Computed values

Al2Ga4N5P [C2]
functional: r2SCAN
static permittivity: 10.5

Ge2V [P6_222]
functional: r2SCAN
remark: doubtful: it includes the strain energy of another functional's geometry
energy of formation: -0.12 eV per atom

Ge2STe [Cm], (010)-oriented surface, film thickness 8.1 Å
functional: PBEsol
ionization potential: 4.99 eV

GeIr [Pnma], (010)-oriented surface, film thickness 7.1 Å
functional: PBEsol
density of states within about 0.2 eV of the Fermi level: 0.518 states/eV per atom

Bi3SbS6, neutral S vacancy (site 3 of 6) in a sheet, 30-atom cell
functional: PBE
ionization potential: 5.19 eV

fergusonite YNbO4 [C2/c], (010) surface, 16.6 Å film
functional: PBE
ionization potential: 7.12 eV

La2O6ScY [Cm]
functional: HSE06
theoretical band gap: 5.07 eV

Pt2GeSi [Pmma], (100) surface, 4.9 Å film
functional: optB88-vdW
remark: doubtful: it includes the strain energy of another functional's geometry
surface energy: 0.70 J/m²

Pb6S5Se [C2/m], (010)-oriented surface, film thickness 12.6 Å
functional: PBE
theoretical band gap: 1.00 eV

GeC, sheet
functional: HSE06
ionization potential: 5.27 eV

Ge2MoSi4W2 [Imm2], (010)-oriented surface, film thickness 9.8 Å
functional: r2SCAN
remark: doubtful: it includes the strain energy of another functional's geometry
surface energy: 2.38 J/m²

Mo3Se2Te6W, neutral W on the Te site (site 3 of 6) in a sheet, pure-element reservoirs, 24-atom supercell
functional: PET-OMat-S (machine-learned potential)
remark: doubtful: it includes the strain energy of another functional's geometry
defect formation energy: 3.74 eV

rock salt CHf, (001)-oriented surface, film thickness 9.2 Å
functional: PBE
remark: doubtful: it includes the strain energy of another functional's geometry
surface energy: 1.76 J/m²
experiment: CHf (phase not stated): mean surface energy = 1.825 J/m² (1773 K, multiphase equilibrium)

β-N4Si3, (0001)-oriented surface, film thickness 5.9 Å
functional: HSE06
ionization potential: 7.00 eV

Nb2PdS3Se3, nanosheet
functional: PBE
density of states within about 0.4 eV of the Fermi level: 0.191 states/eV per atom
energy of mixing from PdNb2S6 and PdNb2Se6 as such sheets: -2.788 meV/atom

SSeSn2 [Amm2], nanosheet, 1 ML
functional: rev-vdW-DF2
cleavage energy: 0.47 J/m²

NiAl5 [C2/m], Ge substituting for Al (site 1 of 3), under +4.5% of biaxial strain in the (001) plane ({111} on the underlying cubic axes), 20% Ge
functional: rev-vdW-DF2
density of states within about 0.4 eV of the Fermi level: 0.425 states/eV per atom

CsGaS2-mC16, (001)-oriented surface, film thickness 5.5 Å
functional: PBE
ionization potential: 4.97 eV

AgBr6Cs2Y [Fm-3m]
functional: PBEsol
lattice constant a: 11.09 Å

Heusler MnNi2Sn [Fm-3m], (110)-oriented surface, film thickness 6.3 Å
functional: PBEsol
mean distance to the nearest neighbour: 2.512 Å
distance between the film's outermost nuclei: 4.611 Å
shortest distance between two atoms: 2.449 Å

CsAg3S2 [C2/m]
functional: MACE-MPA-0 (machine-learned potential)
volume: 25.3 Å³ per atom
experiment: volume = 24.09 Å³/atom (diffraction)

S3SeW2 [Cm]
functional: PBE+D3(BJ)
lattice constant a: 12.39 Å
lattice constant b: 3.187 Å
lattice constant c: 5.515 Å
density: 8.366 g/cm³
mean distance to the nearest neighbour: 2.426 Å
β of the conventional cell: 98.39 °

AsMo [P6_3/mmc], (11-20)-oriented surface, film thickness 8.3 Å
functional: LDA
remark: doubtful: it includes the strain energy of another functional's geometry
surface energy: 2.12 J/m²

Al2C2Nb3Ti [P3m1]
functional: r2SCAN
density of states within about 0.4 eV of the Fermi level: 0.340 states/eV per atom

GaAl5PSb2As3 [Pm]
functional: HSE06@PBE
theoretical band gap: 1.21 eV

Si2Sn [F222], Si-site As (next to 4 Si), (110)-oriented, in-plane biaxial strain of +1.6%, 1 of 20 sites doped
functional: PBEsol
lattice constant a: 5.737 Å
lattice constant b: 5.892 Å
lattice constant c: 17.71 Å
mean distance from the doped site to its 4 nearest neighbours: 2.511 Å
change in volume per atom: 0.420 %

CHf2N3Zr2 [P-3m1], (11-20)-oriented surface, film thickness 6.3 Å
functional: LDA
remark: doubtful: it includes the strain energy of another functional's geometry
surface energy: 3.32 J/m²

BaS3Ta [P6_3/mmc]
functional: r2SCAN+rVV10
remark: doubtful
density of states within about 0.4 eV of the Fermi level: 0.234 states/eV per atom

Ca2HN [P-3m1], (11-20)-oriented surface, film thickness 7.0 Å
functional: PBE
surface energy: 0.89 J/m²

CdMg2O4Zn [P3m1]
functional: LDA
hole mass (harmonic mean over directions): 1.123 m_e
shear modulus (Hill average): 35.44 GPa
Young's modulus (Hill average): 97.44 GPa
elastic constant C11: 176.4 GPa
elastic constant C12: 103.8 GPa

MoS2Se2W [Cm], nanosheet, 1 ML
functional: PET-OMAD-S+D3(BJ) (machine-learned potential)
energy of formation: -0.69 eV per atom

AgCo [R-3m], (10-10)-oriented surface, film thickness 6.3 Å
functional: LDA
remark: doubtful: it includes the strain energy of another functional's geometry
surface energy: 1.56 J/m²